DFT results

SnSi2 in I-4m2, (100) surface, 4.1 Å film, hydrogen-capped | DFT-PBE | ionization energy 4.86 eV
orthorhombic Sr2Pt5Cd5 in Amm2, Ba on the Sr site, 16.7% Ba | DFT (r2SCAN) | density of states within about 0.4 eV of the Fermi level 0.387 states/eV per atom
rhombohedral Ga5P2As2Sb in R3m, (11-20) surface, 8.1 Å film | PBE+D3 | ionization energy 4.96 eV
alpha-quartz germanium(IV) oxide in P3221 | RPBE | volume 15.1 Å³/atom; vs experiment: volume = 13.54 Å³/atom (298 K, diffraction)
orthorhombic MgCoO2 in Pmn21, neutral Co-on-Mg antisite defect, 32-atom cell, from the pure elements | DFT (r2SCAN) (remark: not the ground state; doubtful: it includes the strain energy of another functional's geometry) | formation energy 3.56 eV
trigonal InB5N6 in P31m | PET-MAD-S 1.6 (machine-learned potential) | transverse speed of sound in a polycrystal 6.920 km/s | elastic Debye temperature 1184 K
tetragonal Ba3SrSn4O12 in P-42m | DFT-PBE (remark: doubtful: the cell and its end members may not have kept one structure) | energy of mixing from SrSnO3 and BaSnO3 in the I4/mcm structure 5.471 meV/atom
rhombohedral ordered PbS0.8Se0.2 in R-3m | DFT-PBEsol | lattice constant a 4.198 Å | lattice constant c 51.40 Å | density 7.895 g/cm³ | mean distance to the nearest neighbour 2.960 Å | shortest distance between two atoms 2.951 Å